Simulation summary

* GaAl2N3 in P3m1, ε_biax = -2% in the (0001) plane: hybrid DFT (HSE06) theoretical band gap 4.14 eV [observed: GaAl2N3 (alloy, P63mc): band gap = 4.87 eV (film, optical transmittance and reflectance)]